First-principles data

crystal; symmetry; case; experimental value; method; remark; result
Al2BiLaO6; I-42m, no. 121; -; -; DFT-PBEsol; -; "density 7.700 g/cm³; mean distance to the nearest neighbour 2.016 Å; lattice constant a 5.312 Å; lattice constant c 7.611 Å; mean distance from the Bi site to its 8 nearest neighbours 2.554 Å"
C4Li3Ni; Immm, no. 71; -; -; DFT-PBEsol; -; "density 2.685 g/cm³; mean distance to the nearest neighbour 1.731 Å; lattice constant a 3.417 Å; lattice constant b 4.210 Å; lattice constant c 10.97 Å; mean distance from the Li site to its first shell of neighbours 2.295 Å"
HgSiSb2; P4/mmm; -; -; DFT-PBEsol; -; "density 8.368 g/cm³; mean distance to the nearest neighbour 3.030 Å; lattice constant a 3.470 Å; lattice constant c 7.783 Å; mean distance from the Hg site to its 8 nearest neighbours 3.376 Å"
AlGaO3; R3, no. 146; -; -; DFT-PBE; -; "density 5.101 g/cm³; mean distance to the nearest neighbour 1.903 Å; lattice constant a 4.937 Å; lattice constant c 26.78 Å"
Al5CuPt; Cm, no. 8; -; -; DFT-r2SCAN; -; "density 6.162 g/cm³; mean distance to the nearest neighbour 2.592 Å; lattice constant a 12.14 Å; lattice constant b 2.763 Å; lattice constant c 6.514 Å; β of the conventional cell 104.0 °"
Y2BiP3; P-6m2; -; -; DFT-PBEsol; -; "density 5.664 g/cm³; mean distance to the nearest neighbour 2.841 Å; lattice constant a 3.927 Å; lattice constant c 10.53 Å; mean distance from the Bi site to its 6 nearest neighbours 2.938 Å"
Cu3NaS2; C2/m, no. 12; -; -; DFT-PBEsol; -; "density 4.837 g/cm³; mean distance to the nearest neighbour 2.347 Å; lattice constant a 14.32 Å; lattice constant b 3.779 Å; β of the conventional cell 118.6 °; mean distance from the Na site to its 17 nearest neighbours 3.322 Å"
rock-salt ClLi; -; -; density 2.068 g/cm³ (single crystal, 295 K), a = 5.1 Å; DFT-PBEsol; -; "density 2.169 g/cm³; mean distance to the nearest neighbour 2.532 Å; lattice constant a 5.064 Å; mean distance from the Cl site to its 6 nearest neighbours 2.532 Å"
CdO3Si; Imm2, no. 44; -; CdO3Si (P21/c): density 4.928 g/cm³; DFT-r2SCAN; -; "density 6.423 g/cm³; mean distance to the nearest neighbour 1.857 Å; lattice constant a 2.793 Å; lattice constant b 11.45 Å; lattice constant c 6.096 Å; mean distance from the Cd site to its 4 nearest neighbours 2.207 Å"
GaAl2Sb3; P3m1; -; -; DFT-PBEsol; -; "density 4.652 g/cm³; mean distance to the nearest neighbour 2.659 Å; lattice constant a 4.350 Å; lattice constant c 10.65 Å; mean distance from the Sb site to its 4 nearest neighbours 2.663 Å"
CuO3Zn2; Imm2, no. 44; -; -; DFT-PBE; -; "density 5.480 g/cm³; mean distance to the nearest neighbour 1.980 Å; lattice constant a 3.261 Å; lattice constant b 9.840 Å; lattice constant c 4.576 Å; mean distance from the Cu site to its 4 nearest neighbours 1.995 Å"
AlAsInSb; P3m1, no. 156; -; -; DFT-PBEsol; -; "density 4.899 g/cm³; mean distance to the nearest neighbour 2.561 Å; lattice constant a 4.322 Å; lattice constant c 7.091 Å; mean distance from the As site to its 4 nearest neighbours 2.604 Å"
CuLaOTe; P4/nmm, no. 129; -; a = 4.181, c = 9.342 Å (Rietveld refinement of powder diffraction); DFT-PBEsol; -; "density 7.325 g/cm³; mean distance to the nearest neighbour 2.501 Å; lattice constant a 4.135 Å; lattice constant c 9.177 Å; mean distance from the Te site to its 4 nearest neighbours 2.623 Å"
GeS4Sb2; R-3m, no. 166; -; -; rev-vdW-DF2; -; "density 4.718 g/cm³; mean distance to the nearest neighbour 2.550 Å; lattice constant a 3.484 Å; lattice constant c 44.65 Å; shortest distance from Ge to another atom 2.446 Å"
MnO; P42/mmc, no. 131; -; MnO (Fm-3m): density 5.37 g/cm³ (296 K); DFT-PBEsol; not the ground state; "density 5.425 g/cm³; mean distance to the nearest neighbour 1.933 Å; lattice constant a 2.943 Å; lattice constant c 5.014 Å; mean distance from the Mn site to its 4 nearest neighbours 1.933 Å"
S2Se4Sn3; P-3m1, no. 164; -; -; PBE+D3(BJ); -; "density 5.536 g/cm³; mean distance to the nearest neighbour 2.672 Å; lattice constant a 3.783 Å; lattice constant c 17.82 Å; mean distance from the Sn site to its 6 nearest neighbours 2.682 Å"
LaO2SeTi; P4/mmm, no. 123; -; -; DFT-r2SCAN; -; "density 6.051 g/cm³; mean distance to the nearest neighbour 2.286 Å; lattice constant a 4.049 Å; lattice constant c 4.985 Å; mean distance from the Se site to its 2 nearest neighbours 2.493 Å"
Eu2SeTe; P4/mmm; -; -; DFT-PBEsol; -; "density 7.160 g/cm³; mean distance to the nearest neighbour 3.093 Å; lattice constant a 4.374 Å; lattice constant c 6.190 Å; mean distance from the Eu site to its 6 nearest neighbours 3.093 Å"
wurtzite SiGe; P63mc; -; -; DFT-PBEsol; -; "density 3.939 g/cm³; mean distance to the nearest neighbour 2.394 Å; lattice constant a 3.901 Å; lattice constant c 6.444 Å; shortest distance from Si to another atom 2.394 Å"
S2W; P21/c, no. 14; -; S2W (hexagonal, P63/mmc): density 7.5 g/cm³ (298 K); DFT-PBEsol; -; "density 8.204 g/cm³; mean distance to the nearest neighbour 2.351 Å; lattice constant a 6.088 Å; lattice constant b 5.965 Å; lattice constant c 6.173 Å; β of the conventional cell 116.4 °"
AgGaS2; R3m, no. 160; -; AgGaS2 (chalcopyrite, I-42d): density 4.72 g/cm³ (X-ray); DFT-PBEsol; -; "density 5.406 g/cm³; mean distance to the nearest neighbour 2.415 Å; lattice constant a 3.554 Å; lattice constant c 20.36 Å; shortest distance from Ag to another atom 2.373 Å"
zinc-blende InSb; F-43m, no. 216; uniaxially strained by -2% along [110]; unstrained InSb (cubic, F-43m): density 5.78 g/cm³; DFT-PBE; -; "density 5.429 g/cm³; mean distance to the nearest neighbour 2.859 Å; shortest distance from Sb to its first shell of neighbours 2.859 Å; longest distance from Sb to its first shell of neighbours 2.871 Å; mean transverse strain 0.537 %"
cubic InP; F-43m, no. 216; uniaxially strained by -1% along [110]; unstrained InP (F-43m): density 4.81 g/cm³; DFT-PBE; -; "density 4.599 g/cm³; mean distance to the nearest neighbour 2.573 Å; shortest distance from In to its first shell of neighbours 2.573 Å; longest distance from In to its first shell of neighbours 2.579 Å; mean transverse strain 0.264 %"
Hf2N5Zr3; I4/mmm, no. 139; -; -; DFT-PBEsol; -; "density 10.01 g/cm³; mean distance to the nearest neighbour 2.250 Å; lattice constant a 3.203 Å; lattice constant c 22.66 Å; mean distance from the Zr site to its 6 nearest neighbours 2.271 Å"